Calculated properties

| Crystal | Symmetry | System | Functional | Remark | Result | expt. |
|---|---|---|---|---|---|---|
| wurtzite boron nitride | - | under uniaxial strain of +2% in the [11-20] direction | non-SCC DFTB (tight binding) | - | atomic volume 6.5 Å³ per atom | unstrained BN (F-43m): volume = 5.91 Å³/atom (diffraction) |
| cubic KSF | Fm-3m | - | DFT-r2SCAN | without LO-TO splitting | highest-frequency Γ mode without LO–TO splitting 734 1/cm | highest zone-centre phonon = 740 cm⁻¹ (powder, infrared absorption in Nujol mull) |
| Y2Sc3N5 | C2/m | - | DFT-r2SCAN | doubtful: it includes the strain energy of another functional's geometry | E_form -2.07 eV per atom | - |
| CuCo2CrO4 | C2/m | biaxially strained by +1% in the (001) plane, cell otherwise fixed | DFT-PBEsol | - | net magnetization 0.53 μ_B/atom | - |
| Li7Mn4CoO12 | C2 | - | DFT-PBEsol | not the ground state | atomic volume 8.4 Å³ per atom | - |
| GdScTe2 | R-3m | - | SCAN | - | net magnetization 1.78 μ_B/atom | - |
| PdBr2 | C2/c | - | PBE+D3(BJ) | - | electron effective mass m* 0.59 m₀ | - |
| hübnerite (manganese tungsten oxide) | - | biaxial ε∥ = +1.5%, (100) plane | r2SCAN+rVV10 | - | direction-averaged hole mass mh (harmonic mean) 1.002 m₀; largest on-site spin moment 4.451 μB | unstrained MnWO4 (P2/c): ordered moment = 4.42 μB (for Mn) |
| zinc monoxide | - | +2% strain along the [11-20] axis, no transverse cell relaxation | HSE06@PBE | - | calculated minimum direct energy gap 2.382 eV | unstrained ZnO (P63mc): band gap = 3.37 eV (powder, 10 K, photoluminescence) |
| 4H-metallic silver | - | - | DFT-PBEsol | - | D(EF) 0.263 states/eV per atom | - |
| CoIrSi4 | P4/mmm | - | LAK | - | DOS near EF (about ±0.2 eV) 0.292 states/eV per atom | - |
| FePtNi6 | P4/mmm | biaxial ε∥ = +1%, (110) plane | DFT (LDA) | - | net magnetization 0.85 μ_B/atom | - |
| Nb2AlC MAX phase | P63/mmc | -1% biaxial strain in the (11-20) plane | DFT-PBEsol | - | (11-20) out-of-plane strain 0.729 % | - |
| Sb2CoNiO6 | P4mm | - | DFT-HSE06 | - | calculated energy gap 0.00 eV | - |
| diiron silicide | P63/mmc | - | DFT (LDA) | - | net magnetization 1.11 μ_B/atom | - |
| ferrous telluride | Cmme | biaxial ε∥ = +2.4%, (001) plane | DFT-HSE06 | - | largest on-site spin moment 3.111 μB | unstrained FeTe (P4/nmm): ordered moment = 2 μB (for Fe, approximate value, slight excess Fe, neutron diffraction) |
| Ni4Au3Ag2Sn3 | P-3m1 | - | MACE-MPA-0 (machine-learned potential) | - | atomic volume 16.4 Å³ per atom | - |
| ZnHgSeTe | Pmm2 | - | PBE+D3 | - | atomic volume 28.5 Å³ per atom | - |
| molybdenum monophosphide | P-6m2 | biaxially strained by +2.4% in the (0001) plane, cell otherwise fixed | DFT-r2SCAN | - | DOS near EF (about ±0.2 eV) 0.414 states/eV per atom; mean Fermi velocity ⟨vF⟩ 5.921 10⁵ m/s | - |
| Ti2TaVS8 | Cmm2 | +0.5% biaxial strain in the (100) plane | DFT-PBEsol | - | largest V–ligand distance in the first coordination shell 2.440 Å; (100) out-of-plane strain -0.156 % | - |
| ZrSi3O8 | Fmm2 | under uniaxial strain of -2% in the [001] direction | HSE06@PBE | - | calculated minimum direct energy gap 6.598 eV | - |
| NbGe2Sb | P3m1 | - | rev-vdW-DF2 | - | atomic volume 24.6 Å³ per atom | - |
| Mn2SeTe | P-6m2 | - | DFT-PBEsol | - | largest on-site spin moment 3.973 μB | - |
| MgPb3Zn2Te6 | P3m1 | cell parameters taken from MgCd3Zn2Te6 | DFT (LDA) | doubtful | DOS near EF (about ±0.4 eV) 0.098 states/eV per atom | - |
| SnZrO3 | R3m | biaxial ε∥ = +0.5%, (0001) plane | PBE+D3(BJ)-ATM | - | static dielectric constant 27.0 | - |
| RuCoNiAl3 | P3m1 | - | SCAN | - | DOS near EF (about ±0.2 eV) 0.415 states/eV per atom | - |
| HgCdSTe | R3m | cell parameters taken from HgZnSTe | rSCAN | - | DOS near EF (about ±0.2 eV) 0.020 states/eV per atom | - |
| zirconium(IV) silicate | I41/amd | under uniaxial strain of +1.5% in the [001] direction | PBE0@PBE | - | calculated energy gap 7.62 eV | unstrained ZrSiO4 (I41/amd): band gap = 7.1 eV (estimate from synchrotron-excited luminescence spectra) |
| Fe3Ni2 | P4/mmm | - | revTPSS | - | DOS near EF (about ±0.2 eV) 0.649 states/eV per atom; DOS spin polarization near EF -48.49 %; largest on-site spin moment 2.684 μB | Fe0.6Ni0.4 (alloy, Fm-3m): ordered moment = 2.44 μB (polycrystal, for Fe, 298 K, disordered, neutron scattering) |
| wurtzite gallium monophosphide | - | under uniaxial strain of +2.4% in the [11-20] direction | DFT-PBE | without LO-TO splitting | highest-frequency Γ mode without LO–TO splitting 352 1/cm | unstrained GaP (zinc blende, F-43m): highest zone-centre phonon = 367 cm⁻¹ (Raman spectroscopy) |
| rock salt lithium chloride | Fm-3m | - | DFT-PBEsol | - | ρ_calc 2.173 g/cm^3; average distance from each atom to its closest neighbor 2.530 Å; unit-cell edge length a 5.060 Å; average distance from the Cl site to its 6 nearest neighbors 2.530 Å | density = 2.07 g/cm³ (theoretical density), a = 5.143 Å (X-ray diffraction) |
| Ni7AuIn4 | P-6m2 | at 16 GPa | DFT-PBEsol | - | atomic volume 13.0 Å³ per atom | - |